First-principles data

[DFT-PBEsol] MnCo [P-6m2]: density of states within about 0.2 eV of the Fermi level = 1.305 states/eV per atom, mean Fermi velocity = 3.153 10⁵ m/s
[DFT (LDA)] LiAu3, (111) thin film, about 9 Å thick, with Al for the outermost Au: work function = 4.26 eV
[DFT (LDA)] monoclinic Ga3AlN2P2 [No. 8], (0 1 0)-oriented surface, 8.8 Å film: ionization energy = 5.52 eV
[AM05] hexagonal W4MoN5 [No. 187], neutral vacant N site (site 2 of 3), 40-atom cell, from the pure elements (remark: doubtful: it includes the strain energy of another functional's geometry): defect formation energy = 0.38 eV
[DFT-PBE] rock-salt CaO [No. 225], (1 1 0)-oriented surface, 5.1 Å film: electron affinity = 1.91 eV; vs observed: CaO (Fm-3m): electron affinity = 0.8 eV (approximate)
[PBE+rVV10L] MnZnS2, (110) thin film, about 7 Å thick ({100} on the underlying cubic axes): work function = 4.22 eV
[DFT-PBE] wurtzite GaN [P63mc], neutral N interstitial, 36-atom cell: net spin moment of the cell = 1 μB, largest spin moment on one atom = 0.272 μB
[PBEsol+D3(BJ)-ATM] B3 AlAs, (1 1 0)-oriented surface, 4.1 Å film: electron affinity = 3.83 eV; vs observed: AlAs (F-43m): electron affinity = 3.5 eV (approximate value)
[DFT-PBEsol] orthorhombic Cs2CuNbSe4 [No. 70], (1 0 0)-oriented surface, 4.3 Å film: surface energy = 0.87 J/m2
[DFT-PBEsol] tetragonal PdCu3 [No. 123], neutral antisite Pd on the Cu sublattice (site 2 of 2), under -2% of biaxial strain in the (001) plane, 32-atom cell: density of states within about 0.4 eV of the Fermi level = 0.374 states/eV per atom
[DFT-PBE] cubic Na2CdPb [No. 216], (1 1 0)-oriented surface, 8.0 Å film: density of states within about 0.2 eV of the Fermi level = 0.471 states/eV per atom
[HSE06@PBE] hexagonal Ga2Se3 [No. 178], (0001)-oriented surface, 9.6 Å film: electron affinity = 4.23 eV
[DFT-PBEsol] tetragonal LaCoCuSi2 [No. 119], Ni replacing Co, 1 in 5: lattice constant a = 4.083 Å, lattice constant c = 9.688 Å, mean distance from the doped site to its 4 nearest neighbours = 2.366 Å, change in volume per atom = 0.101 %
[DFT (r2SCAN)] cubic Ca2ZrTiO6 [No. 225]: calculated band gap = 2.97 eV
[DFT (LDA)] alpha-CuInSe2, (1 1 0)-oriented surface, 4.1 Å film: electron affinity = 4.30 eV; vs observed: CuInSe2 (I-42d): electron affinity = 4.6 eV
[DFT-PBE] Ba3CaBi4S8F4, 2D slab (remark: doubtful: the cell and its end members may not have kept one structure): energy of mixing from CaBiS2F and BaBiS2F as such sheets = 8.227 meV/atom
[r²SCAN+D3(BJ)] orthorhombic Zr2SiGe [No. 31]: density of states within about 0.2 eV of the Fermi level = 0.225 states/eV per atom
[DFT (LDA)] cubic GaSb [No. 205], (0 0 1)-oriented surface, 7.5 Å film (remark: doubtful: it includes the strain energy of another functional's geometry): surface energy = 0.50 J/m2
[WC] orthorhombic Ni2AlBi [No. 31]: density of states within about 0.4 eV of the Fermi level = 0.499 states/eV per atom
[DFT (LDA)] CsCl-type YCu: density of states within about 0.4 eV of the Fermi level = 0.733 states/eV per atom
[PBE+D3(BJ)] MoSTe [R3m], sheet, 2 layers (remark: doubtful): electron affinity = 3.29 eV
[PET-OMat-S (machine-learned potential)] RuCoSi2 [P21]: shear modulus (Hill average) = 94.56 GPa, Young's modulus (Hill average) = 245.6 GPa
[hybrid DFT (HSE06)] monoclinic Sb6Se2Te7 [No. 12], 2D slab, 2 layers: calculated band gap = 0.75 eV
[r²SCAN+rVV10] PtPdSe2S2 [P-1] (remark: doubtful: it includes the strain energy of another functional's geometry): energy of formation = -0.35 eV/atom
[DFT-PBEsol] trigonal HfZrTiN3 [No. 156], neutral antisite Zr on the Ti sublattice, 24-atom cell, from the pure elements: defect formation energy = 0.06 eV
[rev-vdW-DF2] orthorhombic GeS [No. 62], 2D slab, 2 layers: ionization energy = 5.11 eV; vs observed: GeS (orthorhombic layered, Pnma): ionisation energy = 5.74 eV (XPS)
[DFT-PBEsol] wurtzite HgTe, (10-10)-oriented surface, 15.9 Å film: electron affinity = 4.63 eV; vs observed: HgTe (F-43m): electron affinity = 5.5 eV
[DFT-PBE] tetragonal YAgIn [No. 107], (1 1 0)-oriented surface, 12.4 Å film: mean distance to the nearest neighbour = 3.006 Å, distance between the film's outermost nuclei = 10.02 Å, shortest distance between two atoms = 2.910 Å
[DFT (LDA)] tetragonal InGa2Sb3 [No. 119], (1 0 0)-oriented surface, 4.4 Å film: electron affinity = 4.04 eV
[optB88-vdW] TaWSSe3 [P3m1], neutral S vacancy, 24-atom cell (remark: doubtful): density of states within about 0.4 eV of the Fermi level = 0.256 states/eV per atom
[DFT-PBEsol] rhombohedral Cd2STe [No. 160], (11-20)-oriented surface, 4.4 Å film: electron affinity = 3.73 eV
[DFT-PBEsol] rhombohedral Al2CS [No. 166], (11-20)-oriented surface, 8.0 Å film (remark: doubtful: it includes the strain energy of another functional's geometry): surface energy = 1.74 J/m2